We ran HSE06+D3(BJ) on the Hg_Al defect in AlGaSb2 in Cm (under -1.5% of biaxial strain in the (11-20) plane, 1 in 8) and found that its total spin magnetic moment of the cell is 1 μ_B and its maximum local spin moment is 0.063 μ_B.
When a (001) slab of O3SnZn in C2/m (17.4 Å film) is calculated with rigid-ion Morse (force field), the surface formation energy is 1.07 J/m^2.
We ran BLYP on the (0001) surface of geikielite (MgTiO3) in R-3 (4.6 Å film) and found that its valence band maximum below the vacuum level is 4.83 eV.
We ran PET-OMat-S (machine-learned potential) on the Pt_Rh defect in MoRh in R-3m (under -1% of biaxial strain in the (0001) plane ({111} on the underlying cubic axes), 1 in 16) and found that its substitutional energy is -0.23 eV.
We ran WC on AlBGa2N2P2 in Pm (remark: doubtful: it includes the strain energy of another functional's geometry) and found that its mixing energy relative to GaAlNP and GaBNP in the Pmn21 structure is 64.84 meV/atom.
We ran PET-OMAD-S (machine-learned potential) on the (001) surface of OsSbS in P21/c (8.7 Å film) and found that its surface formation energy is 1.26 J/m^2.
When GaInTe4Zn in I-4 is calculated with DFT (PBE), the ΔH_f is -0.38 eV/atom.
When Pb substituting for Ta in TaVC2 in R-3m (1 in 7) is calculated with MACE-MPA-0 (machine-learned potential), the substitutional energy is 6.95 eV.
We ran r2SCAN meta-GGA on a (11-20) slab of C3NTi4 in R-3m (4.6 Å film) and found that its density of electronic states g(E) within roughly 0.2 eV on either side of the Fermi level is 0.444 states/eV per atom.
We ran WC on a (110) slab of HfSiTa in Fmmm (8.9 Å film) and found that its calculated energy band gap is 0.00 eV.
When HfW in Cmmm is calculated with DFT (PBEsol), the density of electronic states g(E) within roughly 0.2 eV on either side of the Fermi level is 1.188 states/eV per atom and the average Fermi velocity is 4.984 10⁵ m/s.
When a (010) slab of C2TiZr in Pmmn (4.8 Å film) is calculated with DFT (PBEsol), the density of electronic states g(E) within roughly 0.2 eV on either side of the Fermi level is 0.707 states/eV per atom.
We ran DFT (PBEsol) on a (010) slab of Co2Si2VW in Pmc21 (13.6 Å film) and found that its density of electronic states g(E) within roughly 0.2 eV on either side of the Fermi level is 0.955 states/eV per atom.
When BaPb6Sr in Fm-3m is calculated with r2SCAN meta-GGA, the ΔH_f is -0.46 eV/atom.
When MgO2Zn in P3m1 is calculated with DFT (PBE), the calculated minimum vertical band gap is 1.791 eV. In experiments on MgO2Zn (alloy, P63mc), the band gap is 4.5 eV (film).
We ran vdW-DF on the N_O defect (site 3 of 4) in InO7ScSi2 in C2 (7.14% N) and found that its total spin magnetic moment of the cell is 1 μ_B and its maximum local spin moment is 0.754 μ_B.
When C5HfTa4 in C2/m is calculated with DFT (PBE), the density of electronic states g(E) within roughly 0.4 eV on either side of the Fermi level is 0.281 states/eV per atom.
When Ba3O10PbS2 in Cm is calculated with DFT (PBE), the volume per atom is 18.3 Å3/atom.
When C5Hf6 in C2/m is calculated with r2SCAN meta-GGA, the a is 5.682 Å, the unit cell dimension b is 9.822 Å and the cell parameter along the c axis is 5.683 Å.
We ran rev-vdW-DF2 on the Cr_Ge defect in GeSe2 in P-3m1 (1 in 9) and found that its substitutional energy is -0.94 eV.
When the (110) surface of B2 ScAg in Pm-3m (9.6 Å film) is calculated with r2SCAN+rVV10, the vacuum work function is 3.80 eV.
We ran r2SCAN+D3(BJ) on a (001) slab of rock salt ClK in Fm-3m (18.7 Å film) and found that its CBM depth below vacuum is 0.73 eV. As measured, ClK (Fm-3m) has an electron affinity of 0.413 eV.
We ran SevenNet-l3i5 (machine-learned potential) on a (11-20) slab of CdGeN2 in R3m (8.4 Å film) and found that its surface formation energy is 0.53 J/m^2.
We ran MACE-MPA-0+D3(BJ) (machine-learned potential) on a (11-20) slab of MgSSeZn in P3m1 (10.1 Å film) and found that its surface formation energy is 0.53 J/m^2.